orthorhombic Mo1 Si4 Ti1 (No. 22)
functional: PBE
ρ: 5.111 g/cm3
average distance from each atom to its closest neighbor: 2.517 Å
a: 4.691 Å
b: 8.288 Å
cell length c: 8.561 Å
mean Mo-site bond distance (CN = 10): 2.669 Å

1T-PtSe2 (P-3m1), -2.25% biaxial strain in the (0001) plane
functional: PBE+D3(BJ)
N(E) within ~0.2 eV of EF: 0.238 states/eV per atom
average Fermi velocity: 4.451 10⁵ m/s
strain energy: 12.31 meV atom⁻¹
average in-plane normal stress (+ tensile, − compressive): -4.418 GPa

monoclinic O8 Si3 Sn1 (No. 12), uniaxial strain ε = -1% along [010]
functional: PET-OMat-S (machine-learned potential)
atomic volume: 9 Å^3/atom

monoclinic C1 K1 O2 (No. 12)
functional: PBEsol
remark: doubtful
effective mass of electrons: 3.71 m_e

orthorhombic Al1 Ga1 In1 N3 (No. 44)
functional: PBEsol
remark: doubtful
effective mass of electrons: 0.30 m_e

cubic Co1 Cs2 F6 Na1 (No. 225)
functional: TPSS
net spin moment: 0.4 μB/atom

TiNb5 (P2/m)
functional: PET-OMat-S (machine-learned potential)
formation enthalpy: 0.0 eV atom⁻¹

orthorhombic C1 Ge2 O6 (No. 21)
functional: r2SCAN
atomic volume: 13 Å^3/atom

tetragonal N11 Na3 V6 (No. 100), pressurized to 4 GPa
functional: PBEsol
hole conductivity effective mass (directional harmonic mean): 1.523 m_e

LaBiAl2O6 (P42/mcm), +1% uniaxial strain along [100]
functional: PBEsol
atomic volume: 11 Å^3/atom

wurtzite BeSe (P63mc), -3% biaxial strain in the (0001) plane
functional: PBEsol
atomic volume: 16 Å^3/atom

trigonal C6 Ge1 Si5 (No. 156), lattice fixed to that of SnSi₅C₆
functional: GFN1-xTB (tight binding)
effective mass of electrons: 0.67 m_e

orthorhombic C4 Hf1 Ta3 (No. 47)
functional: PBE
remark: doubtful: the k-mesh, or the interpolation on it, may be too coarse
density of states at the Fermi level: 0.340 states/eV per atom

monoclinic Ge2 Pd1 Pt3 Si2 (No. 6)
functional: PBEsol
computed band gap Eg: 0.0 eV

orthorhombic Ge1 N2 Zn1 (No. 46), pressurized to 15 GPa
functional: PBEsol
N(E) within ~0.2 eV of EF: 0.064 states/eV per atom

monoclinic Pb6 Se1 Te5 (No. 10)
functional: r2SCAN
computed band gap Eg: 0.9 eV

trigonal As1 I1 Pd1 Pt1 (No. 156)
functional: SevenNet-0 (machine-learned potential)
atomic volume: 21 Å^3/atom

H2CoO2 (P-3m1), -1% biaxial strain in the (0001) plane
functional: rev-vdW-DF2
spin polarization near the Fermi level: -99.88 %
largest local spin magnetic moment μ_spin: 2.609 Bohr magnetons
strain energy: 0.605 meV atom⁻¹
average in-plane normal stress (+ tensile, − compressive): -1.652 GPa

GeSi5N8 (Pm), -3% biaxial strain in the (001) plane
functional: HSE06@PBE
computed minimum direct band gap: 5.698 eV

orthorhombic Co1 Ru1 (No. 25)
functional: MACE-MPA-0 (machine-learned potential)
atomic volume: 13 Å^3/atom

Zn6S3SeTe2 (Pmm2)
functional: PBEsol
effective mass of electrons: 0.12 m_e

orthorhombic B2 Co1 Fe1 (No. 38), uniaxial strain ε = -1% along [100]
functional: PBE
N(E) within ~0.2 eV of EF: 0.617 states/eV per atom
average Fermi velocity: 2.099 10⁵ m/s
spin polarization near the Fermi level: -31.77 %
largest local spin magnetic moment μ_spin: 1.022 Bohr magnetons
strain energy: 0.597 meV atom⁻¹
uniaxial stress σ (positive in tension): -2.731 GPa

orthorhombic Hf4 N5 Zr1 (No. 71)
functional: r2SCAN
remark: doubtful
formation enthalpy: -2.0 eV atom⁻¹

Heusler MgNi₂In, (001)-plane biaxial strain: +0.75%
functional: PBE
density of states at the Fermi level: 0.601 states/eV per atom
average Fermi velocity: 5.844 10⁵ m/s
strain energy: 0.291 meV atom⁻¹
average in-plane normal stress (+ tensile, − compressive): 0.532 GPa

tetragonal O2 Sb1 Tl1 (No. 99), (001)-plane biaxial strain: -1.5%
functional: HSE06@PBE
computed band gap Eg: 1.6 eV

ScAgO3 (P63cm)
functional: MACE-MPA-0 (machine-learned potential)
atomic volume: 13 Å^3/atom

orthorhombic Co2 Pd1 (No. 63), FM spin arrangement
functional: PBE
net spin moment: 1.3 μB/atom

hexagonal Co6 Nb1 Ta1 (No. 187), uniaxial strain ε = +1.2% along [0001]
functional: PBEsol
N(E) within ~0.2 eV of EF: 0.958 states/eV per atom
strain energy: 2.018 meV atom⁻¹
uniaxial stress σ (positive in tension): 4.921 GPa

tetragonal Mg1 O3 Ti1 (No. 140), pressurized to 4 GPa
functional: rigid-ion Morse (force field)
atomic volume: 10 Å^3/atom
lab value: Mg1 O3 Ti1 (R-3) at ambient pressure: volume = 10.25 Å³/atom (diffraction)

Na2MgZnAs2 (P-4m2), +1% biaxial strain in the (001) plane
functional: PET-MAD-S 1.6 (machine-learned potential)
remark: without LO-TO splitting
ω_max(Γ): 309 cm-1

cubic double perovskite Ba₂YTaO₆, ε = +2% along [110], all other strain components zero
functional: PBE
strain energy: 4.068 meV atom⁻¹
uniaxial stress σ (positive in tension): 4.469 GPa

rhombohedral Au7 Rb4 Sn2 (No. 166), uniaxial strain ε = +1.5% along [0001]
functional: PBEsol
computed band gap Eg: 0.0 eV